Co3Cu2 (space group P-3m1, no. 164), ε_[0001] = +3.6%, uniaxial by DFT (LDA) → net magnetic moment μ 0.93 Bohr magnetons per atom
Ti3Ag (space group Pm-3m, no. 221), biaxially strained by -1% in the (001) plane by DFT-PBE (remark: doubtful) → net magnetic moment μ 0.22 Bohr magnetons per atom
CrVS4 (space group P2/m), +2% biaxial strain in the (001) plane by DFT-PBE → net magnetic moment μ 0.33 Bohr magnetons per atom
NiFe (space group C2/m, no. 12), biaxially strained by +1.5% in the (001) plane by DFT-PBEsol → net magnetic moment μ 1.60 Bohr magnetons per atom [experimental value: unstrained Fe0.5Ni0.5 (alloy, Fm-3m): saturation moment per atom = 1.65 μB (magnetisation)]
rodolicoite (FePO4) by B3LYP (remark: not the ground state) → net magnetic moment μ 0.83 Bohr magnetons per atom
AlTa2IrCo8 (space group Cm, no. 8) by DFT-PBE → net magnetic moment μ 0.55 Bohr magnetons per atom
SmSbTe (space group P4/nmm, no. 129), under +2.25% shear between [110] and [001] by DFT-r2SCAN → net magnetic moment μ 1.75 Bohr magnetons per atom
Nd2HgSnO6 (space group P4/mmm) by MS2 → net magnetic moment μ 0.66 Bohr magnetons per atom
K2LiOs2O6 (space group R-3, no. 148), cell parameters taken from Rb2LiOs2O6 by DFT-PBE → net magnetic moment μ 0.09 Bohr magnetons per atom
NaFe6Ag4 (space group Fddd, no. 70) by DFT-PBE → net magnetic moment μ 1.48 Bohr magnetons per atom
NbMnSi (space group P-62m, no. 189), biaxially strained by +3% in the (0001) plane by WC → net magnetic moment μ 0.20 Bohr magnetons per atom
Ta2MnFe (space group P4/mmm, no. 123) by DFT-PBE → net magnetic moment μ 0.19 Bohr magnetons per atom
MoHf2C3 (space group P63mc, no. 186) by DFT-PBEsol → net magnetic moment μ 0.04 Bohr magnetons per atom
LiCoF4 (space group P21/c, no. 14), ε_[100] = -2%, uniaxial by PBE0 (remark: not the ground state) → net magnetic moment μ 0.67 Bohr magnetons per atom
ordered VGe0.25Sn0.75 (space group P2/m, no. 10) by DFT-r2SCAN (remark: doubtful) → net magnetic moment μ 0.09 Bohr magnetons per atom
hexagonal Gd2O3 (space group P-3m1), -3% uniaxial strain along [11-20] by DFT-PBE → net magnetic moment μ 2.80 Bohr magnetons per atom